Calculated properties

| Formula | Space group | System | Functional | Remark | Result | measured |
|---|---|---|---|---|---|---|
| Ca3Rh4Ge4 | I-43m | - | r2SCAN | - | heat of formation -0.8 eV/atom | - |
| TaNi4Al3 | R-3m | - | r2SCAN | - | volumetric mass density 8.25 g/cm³; signed distance to the hull of all other phases (positive above) 46 meV per atom; energy of cohesion 5.20 eV/atom; density of states at the Fermi level 0.51 per eV per atom | - |
| chalcopyrite MgSnAs2 | I-42d | - | rev-vdW-DF2 | - | heat of formation -0.3 eV/atom | - |
| BaMg4Pd | Pmma | - | r2SCAN, from the Fermi surface | - | average unscreened plasma frequency 4.05 eV | - |
| orthorhombic MoGe2 | - | - | r2SCAN | - | calculated E_gap 0.0 eV | MoGe2 (phase not stated): band gap 0 eV (metallic, no gap) |
| GdTaB4 | Pbam | - | r2SCAN | the magnetic order is undecided | total magnetic moment per atom 1.2 μ_B/atom | - |
| Nb3GaC2 | P63/mmc | - | r2SCAN | - | intermediate principal plasma energy normalized to the largest 1; solar absorptivity of a planar surface 42 %; luminous transmittance in daylight (200 nm film) 0.00 %; LSPR quality factor −ε′/ε″ (λ = 555 nm) 0.08; spectral reflectance at 555 nm 61 %; 555 nm reflectivity contrast between light polarizations 5 points | - |
| LaCoNiAs2 | P4/nmm | (101) surface, no spin | r2SCAN | - | work function 2.9 eV | - |
| Fe5(PO4)4 | P-1 | - | r2SCAN+U | - | G-modulus 41 GPa; modulus of elasticity in tension 103 GPa | - |
| Mn2Ga3 | I4/mmm | - | r2SCAN | - | volumetric mass density 7.29 g/cm³; signed distance to the hull of all other phases (positive above) 89 meV per atom; energy of cohesion 3.11 eV/atom; density of states at the Fermi level 0.29 per eV per atom | - |
| ilmenite NaBiO3 | - | - | HSE06+D3 | - | calculated E_gap 2.9 eV | band gap 2.6 eV |
| defect spinel Zn2Ti3O8 | - | - | HSE06 | - | total magnetic moment per atom 0.0 μ_B/atom | - |
| Cu2HgGeSeS3 | Cm | gap: own, wavelength: 589, thickness: 500 | r2SCAN with independent particles and r2SCANh's gap | - | spread of the absorption onset energy E_onset between polarisations 0.04 eV; abs. coeff. (589 nm) 11.76 per μm; photovoltaic efficiency limit for an absorber thickness of 500 nm 27.0 %; electronic contribution to the relative permittivity at the independent-particle level 9.33 | - |
| Gd2Mo4O15 | P21/c | - | r2SCAN+U | - | heat of formation -2.4 eV/atom | - |
| Zr2NiAs | P21/m | - | r2SCAN | - | incompressibility 151 GPa | - |
| Bi2Se2S | Pnma | - | r2SCAN+rVV10 | - | volume 27 A^3/atom | - |
| BaSrBiSbO6 | R3 | - | r2SCAN | - | volume 15 A^3/atom | - |
| Sc4As2O9 | P1 | - | r2SCANh, of the electrons alone, at long wavelengths | - | optical anisotropy Δn 0.105; RI 1.934 | - |
| LaPd5 | P6/mmm | (10-11) surface | PBEsol | - | specific surface energy 1.6 J/m^2 | - |
| GaGeO3 | P-31m | - | r2SCAN | - | lattice thermal conductivity along the most conductive direction at 300 K (BTE, r2SCAN) 30.10 W/mK | - |
| Zr2Mo2C3 | C2/m | (101) surface | r2SCAN | - | specific surface energy 2.2 J/m^2 | - |
| CaGa2S4 | P21/c | - | Boltzmann equation in r2SCAN | - | off-diagonal fraction κ_OD/κ_L at 300 K (BTE, r2SCAN) 45.24 %; mode-averaged phonon linewidth normalized by frequency at 300 K with the r2SCAN meta-GGA 4.0 % | - |
| α-Sr2VO4 | - | - | r2SCAN | - | G-modulus 78 GPa; modulus of elasticity in tension 200 GPa | - |
| BaPb6Sn2 | Immm | - | r2SCAN | - | volumetric mass density 9.16 g/cm³; signed distance to the hull of all other phases (positive above) 113 meV per atom; energy of cohesion 2.95 eV/atom; density of states at the Fermi level 0.60 per eV per atom | - |
| TaRuSb | F-43m | - | HSE06 | - | volume 19 A^3/atom | - |
| Ba2BiInSe5 | Cmc21 | - | r2SCAN+rVV10 | - | G-modulus 21 GPa; modulus of elasticity in tension 54 GPa | - |
| Tl2CuBr4 | P4/mmm | gap: HSE06 | r2SCAN with the gap of HSE06, with independent particles | - | layer thickness d (OD = 3, λ = 193 nm) 73 nm; n_film(193 nm) 2.33; film extinction coefficient at 193 nm 1.43 | - |
| CsNiAsO4 | R-3 | - | Boltzmann equation in r2SCAN+U | without scattering by spins | lattice thermal conductivity anisotropy κ_max/κ_min at 300 K (r2SCAN+U, BTE) 3.26; lowest directional κ_L at 300 K (r2SCAN+U, phonon BTE) 1.42 W/mK; average lattice thermal conductivity at 300 K (r2SCAN+U) 3.55 W/mK | - |
| CsAsTe2 | P21/c | (100) surface | r2SCAN+rVV10 | - | specific surface energy 0.2 J/m^2 | - |
| Er3Cu2Ga3 | Cmcm | - | linear response in r2SCAN | - | electron-phonon coupling constant 0.41 | - |
| Y3VO6 | R-3 | - | r2SCAN+U+rVV10 | - | volumetric mass density 5.09 g/cm³; signed distance to the hull of all other phases (positive above) 30 meV per atom | - |
| ordered Sr0.75Ca0.25O | Pm-3m | - | r2SCANh | - | total (electronic + ionic) dielectric constant 33 | - |